Simulation summary

At the r2SCAN+rVV10 level, Ti3Mo5N8 [Pmm2] (remark: doubtful: it includes the strain energy of another functional's geometry) shows a formation energy of -1.1 eV/atom. At the MS2 level, a sheet of InGaSSe (+0.5% biaxial strain in its plane) (remark: doubtful) shows an electron affinity of 4.3 eV. According to GGA-PBE, a 2D sheet of ZrSnS2Se2 (+0.5% in-plane biaxial strain) has an energy relative to the unstrained cell of 0.392 meV/atom and a mean in-plane stress, positive in tension of 0.347 N/m. At the SevenNet-l3i5 (machine-learned potential) level, monoclinic PdNiSi2 (palladium nickel silicide) [No. 11] shows a formation energy of -0.5 eV/atom. Measurements on PtS2 (P-3m1) find a highest zone-centre phonon of 343 cm⁻¹ (film, Raman). At the LDA level, trigonal platinum(IV) sulfide [No. 164] (+1.6% [1-100] uniaxial strain) (remark: without LO-TO splitting) shows a highest zone-center phonon of 336 cm-1. At the LDA level, MnWCoNi [Fmmm] (-0.75% biaxial strain in the (001) plane) shows a computed band gap of 0.0 eV. At the HSE level, a 2D sheet of CdMnCl4 (cadmium manganese chloride) (uniaxially strained in-plane by -2%, normal to a shortest lattice vector) shows a largest spin moment on one atom of 4.568 μB. According to GGA-PBEsol, Mg3PAs [Pmm2] (-1.5% biaxial strain in the (010) plane) has a lowest optical phonon at the zone centre (negative if imaginary) of 106.2 cm⁻¹. At the GGA-PBE level, trigonal Al2NP [No. 156] (remark: without LO-TO splitting) shows a highest zone-center phonon of 632 cm-1. According to GGA-PBEsol, tetragonal PtIr3Si4 (platinum iridium silicide) [No. 99] (remark: doubtful: it includes the strain energy of another functional's geometry) has a formation energy of -0.5 eV/atom. Experiment gives HfO2 (P21/c) a formation enthalpy of -1144.7 kJ/mol (monoclinic, 298 K). According to GGA-PBE, monoclinic hafnia [No. 14] (remark: doubtful: it includes the strain energy of another functional's geometry) has a formation energy of -3.5 eV/atom. In the lab, In2Ge2O7 (C2/m) at ambient pressure shows a band gap of 4.43 eV. According to HSE06@PBE, thortveitite-type indium germanate [No. 12] (under an applied pressure of 12 GPa) has a computed smallest direct gap of 4.029 eV. Experiment gives unstrained SnS1.25Se0.75 (alloy, P-3m1) an optical gap of 1.71 eV (300 K, piezoreflectance). According to B3LYP, trigonal Sn4S5Se3 [No. 156] (under biaxial strain of -4.5% in the (0001) plane) has a computed smallest direct gap of 1.632 eV. According to GGA-PBEsol, tetragonal Sr2SnTiO6 (strontium tin titanium oxide) [No. 123] (P4/mmm starting geometry) has a computed smallest direct gap of 2.347 eV. According to HSE06@PBE, trigonal In4TeSeS2 [No. 156] has a computed smallest direct gap of 0.715 eV. At the rev-vdW-DF2 level, PbGe3SSe3 [Pm] shows a mean distance from the Pb site to its 3 nearest neighbours of 2.932 Å.